Relaxed structures from a DFT study of As on Ba's site in BaTiO3 (P4mm)

They can include metastable forms and reference structures, such as a clean host or a free molecule. Learned potentials proposed many of the starting structures, and made any amorphous part.

A periodic cell (AsBa11O36Ti12, charge +1), relaxed in r2SCAN with forces of up to 0.24 eV/Å left:
60
Lattice="-3.972 -7.944 -4.1134 3.972 -7.944 4.1134 -7.944 3.972 4.1134" pbc="T T T"
Ti -5.864 -6.023 -2.191
O -1.932 -11.949 -1.996
O -3.949 -9.965 -1.974
O -5.973 -7.924 -1.975
O -1.941 -7.941 -1.981
O -7.969 -5.913 -1.992
O -3.948 -5.915 -1.978
Ba -0.019 -11.946 -0.009
Ba -3.973 -7.945 -0.045
Ba -7.954 -3.984 -0.024
Ba -3.978 -3.986 -0.003
Ba -0.021 -3.954 -0.017
O -2.013 -13.862 0.13
O -1.984 -9.924 0.138
O -9.891 -5.997 0.125
O -5.957 -5.97 0.137
O -1.977 -5.966 0.125
O -5.953 -1.974 0.125
O -2.011 -2.015 0.116
O -5.963 -9.943 0.177
Ti -10.005 -5.893 1.919
Ti -9.948 -2.052 1.924
Ti -1.968 -1.969 1.913
Ti -1.986 -9.962 1.964
Ti -5.891 -9.866 1.999
Ti -2.038 -5.982 1.957
Ti -6.019 -5.943 1.963
Ti -5.976 -2.007 1.958
O -1.957 -11.877 2.133
O -3.993 -9.969 2.125
O 0.039 -9.876 2.111
O -5.998 -7.978 2.137
O -1.984 -7.942 2.129
O -7.913 -5.957 2.125
O -3.951 -5.975 2.111
O 0.053 -6.008 2.116
O -5.95 -3.97 2.108
O -1.955 -3.974 2.112
O -7.922 -1.989 2.119
O -3.963 -1.964 2.106
O -9.869 0.044 2.111
O -5.995 0.034 2.126
Ba -3.943 -3.961 3.989
Ba -3.943 -7.931 4.098
Ba 0.037 -7.945 4.103
Ba -7.956 -3.969 4.097
Ba -0.001 -3.971 4.099
Ba -3.953 -0.012 4.086
O -5.906 -9.89 4.243
O -5.928 -5.935 4.258
O -1.986 -5.935 4.269
O -5.927 -2.004 4.258
Ti -6.016 -6.036 6.097
Ti -1.892 -6.021 6.104
Ti -6.027 -1.911 6.097
O -3.967 -5.731 6.373
O -5.725 -3.969 6.376
O -2.196 -3.974 6.384
O -3.958 -2.208 6.378
As -3.978 -3.977 7.244
